Calculated properties

chalcopyrite BeSiN2; r2SCAN50; calculated band gap 7.88 eV
4H-SnS2 in P63mc, at 3 GPa; r2SCAN0; calculated minimum vertical band gap 3.175 eV; vs experimental value: SnS2 (P-3m1) at ambient pressure: smallest direct gap 2.88 eV (optical measurement)
orthorhombic ZnCdTe2 in No. 26; OFR2; mean atomic volume 30.9 Å^3/atom
La3GeS2 in Immm; PET-OMAD-S (machine-learned potential); ω_max(Γ) of the simulation cell 237.5 1/cm
orthorhombic Hf2N2Se in No. 71; PET-OMat-S (machine-learned potential) (remark: without LO-TO splitting); highest phonon wavenumber at q = 0 (without LO–TO splitting) 653 1/cm
CdB2O4 in Cccm, +1.6% uniaxial strain along [100], other dimensions held; r2SCAN (remark: without LO-TO splitting); highest phonon wavenumber at q = 0 (without LO–TO splitting) 1199 1/cm
beta-MoB in Cmcm; PBEsol+DMFT; largest long-lived d-shell local moment in the paramagnetic state 0.074 Bohr magnetons; largest instantaneous d-shell magnetic moment 1.718 Bohr magnetons; quasiparticle mass enhancement 1.086
anticotunnite Li2O; LDA (remark: doubtful: it includes the strain energy of another functional's geometry); ΔE relative to Fm-3m 78.07 meV per atom
monoclinic Bi3AuNi in No. 11, shear strain of +4.5% between the [010] and [001] directions; MACE-MPA-0 (machine-learned potential) (remark: without LO-TO splitting); highest phonon wavenumber at q = 0 (without LO–TO splitting) 175 1/cm
YCoSi in P4/nmm; LDA; magnetic moment 0.00 Bohr magnetons per atom
BaPdCuGa in R3m, -3% biaxial strain in the (0001) plane; PBEsol; density of states N(E) averaged over approximately E_F ± 0.2 eV 0.618 states/eV per atom; average v_F 5.160 10⁵ m/s; half-trace of the in-plane stress tensor (compression negative) -4.387 GPa
hexagonal NiTiGe in No. 189; PBEsol; density of states N(E) averaged over approximately E_F ± 0.4 eV 0.704 states/eV per atom; polycrystalline shear modulus in the Voigt-Reuss-Hill approximation 86.82 GPa; VRH-averaged elastic modulus E 223.6 GPa; elastic modulus C11 272.6 GPa; elastic modulus C12 118.7 GPa; elastic modulus C13 133.8 GPa
LuCuSnS3 in P21/m; HSE06; E_f -1.16 eV atom⁻¹
trigonal MoWTa2P4 in No. 156; HSE06; density of states N(E) averaged over approximately E_F ± 0.2 eV 0.345 states/eV per atom
tetragonal ZnPdZr4 in No. 123; PET-OMat-S (machine-learned potential); polycrystalline shear modulus in the Voigt-Reuss-Hill approximation 35.92 GPa; VRH-averaged elastic modulus E 96.45 GPa; elastic modulus C11 148.9 GPa; elastic modulus C12 67.67 GPa; elastic modulus C13 92.70 GPa; elastic modulus C33 115.5 GPa
cubic RhNbGe in No. 216; HSE06; calculated minimum vertical band gap 1.732 eV
tetragonal K2RbNaOI2 in No. 107; PBEsol (remark: doubtful); m_h* (harmonic average over directions) 1.536 m_0
rhombohedral CdPb3SSe3 in No. 160; HSE06 (remark: doubtful: it includes the strain energy of another functional's geometry); E_f -0.59 eV atom⁻¹
monoclinic In2C3N6 in No. 12, -3% [100] uniaxial strain; GW (G₀W₀@r2SCAN); calculated band gap 3.18 eV
spinel Ga2ZnO4, -1.5% [111] uniaxial strain; r2SCAN; calculated minimum vertical band gap 3.375 eV
triclinic Hg2Mg4TeS5 in No. 1; PET-OMAD-S (machine-learned potential); E_f -0.91 eV atom⁻¹
triclinic CaBa2B2Se5S in No. 1; HSE06; calculated band gap 2.65 eV
tetragonal AuLa2LiO2Te2 in No. 115; HSE06; E_f -2.25 eV atom⁻¹
tetragonal TiHfSi2S8 in No. 119; HSE06; calculated band gap 1.84 eV
tetragonal Sn5S4Se in No. 139; r2SCAN; mean atomic volume 25.0 Å^3/atom
rhombohedral SbCrO3 in No. 161; r2SCAN; highest spin magnetic moment among all atomic sites 2.786 Bohr magnetons
cubic Ni3Hf in No. 221, at the lattice parameters of HfIr3; PBEsol; average v_F 1.580 10⁵ m/s; highest spin magnetic moment among all atomic sites 0.000 Bohr magnetons
rhombohedral MnTlF6 in No. 148, at the lattice parameters of TlCoF6; r2SCAN+rVV10 (remark: doubtful: the run may have ended in a false, metastable or unconverged electronic or spin state); density of states N(E) averaged over approximately E_F ± 0.2 eV 0.086 states/eV per atom; spin polarization near E_F -26.27 %; highest spin magnetic moment among all atomic sites 2.465 Bohr magnetons
monoclinic GaIn2Ge3 in No. 6; PBEsol; density of states N(E) averaged over approximately E_F ± 0.4 eV 0.476 states/eV per atom
TiNbAu in P4/nmm, at 4 GPa; PBEsol; density of states N(E) averaged over approximately E_F ± 0.2 eV 0.894 states/eV per atom
monoclinic MoCrLa2O8 in No. 5, +1% [001] uniaxial strain; PBEsol; lowest q = 0 optical phonon frequency ν_opt (minus sign if imaginary) -66.40 1/cm
rock-salt CsF in Fm-3m, +0.75% biaxial strain in the (001) plane; PBEsol; energy relative to the unstrained structure 0.443 meV per atom; half-trace of the in-plane stress tensor (compression negative) 0.382 GPa